Calculated properties

1. cubic barium stannate: BLYP volume 15 Å³/atom [observed: volume 13.87 Å³/atom (diffraction)]
2. CrB-type PtZr: BLYP lattice constant a 3.553 Å, lattice constant b 10.568 Å, lattice constant c 4.319 Å
3. AgGaTe2 [I-42d]: HSE06, corrected for spin-orbit coupling computed least direct gap 0.96 eV [observed: band gap 1.32 eV (chalcopyrite, 300 K)]
4. normal spinel magnesium aluminate: r2SCAN+rVV10 cohesive energy 6.26 eV per atom [observed: cohesive energy 6.101 eV per atom]
5. vaesite (nickel disulfide): PBE elastic constant C33 152 GPa, elastic constant C44 56.3 GPa, elastic constant C66 56.3 GPa
6. RhSn2 [I4/mcm]: HSE06, corrected for spin-orbit coupling formation energy -0.5 eV/atom
7. B2 YRh [Pm-3m]: PBEsol spin moment of Rh 0.00 μB
8. orthorhombic VMg2BiO6 [Pnma]: HSEsol volume 13 Å³/atom